{"compound": "cubic potassium zinc fluoride", "system": "(001) biaxial strain, ε = -1.5%", "method": "mBJ", "theoretical band gap [eV]": 6.72}
{"compound": "monoclinic La2LuO6Sc", "space_group": "P21/c", "method": "HSE", "theoretical band gap [eV]": 6.12}
{"compound": "Y4Au3Cd", "space_group": "P4/mmm", "method": "GGA-PBEsol", "theoretical band gap [eV]": 0.00}
{"compound": "orthorhombic AlAs3Ga3N", "space_group": "Pmm2", "system": "in the unit cell of Ga3AlNP3", "method": "evGW@r2SCAN", "theoretical band gap [eV]": 1.13}
{"compound": "monoclinic Al2GaN4Sc", "space_group": "Pm", "method": "HSE", "theoretical band gap [eV]": 4.34}
{"compound": "hexagonal molybdenum phosphide", "space_group": "P-6m2", "system": "under +1.5% shear between [11-20] and [1-100]", "method": "r2SCAN+D3(BJ)-ATM", "theoretical band gap [eV]": 0.00, "measured": "unstrained MoP (P-6m2): band gap 0 eV (a metal, no gap)"}
{"compound": "TaPd2", "space_group": "C2/m", "method": "mBEEF", "theoretical band gap [eV]": 0.00}
{"compound": "chalcopyrite copper gallium diselenide", "space_group": "I-42d", "system": "pressurized to 1 GPa", "method": "HSE", "theoretical band gap [eV]": 1.43, "measured": "CuGaSe2 (chalcopyrite, I-42d) at ambient pressure: band gap 1.71 eV"}
{"compound": "rhombohedral BaPtZn2", "space_group": "R-3m", "method": "GGA-PBEsol", "theoretical band gap [eV]": 0.00}
{"compound": "cubic AlCo2Ta", "space_group": "Fm-3m", "system": "-2.25% (001) biaxial strain, out-of-plane dimension fixed", "method": "HSE", "theoretical band gap [eV]": 0.00}
{"compound": "Ga5P3Sb2", "space_group": "R3m", "method": "PBEsol0", "theoretical band gap [eV]": 0.93}
{"compound": "rhombohedral Mg6O7Zn", "space_group": "R-3m", "method": "mTASK", "theoretical band gap [eV]": 5.53}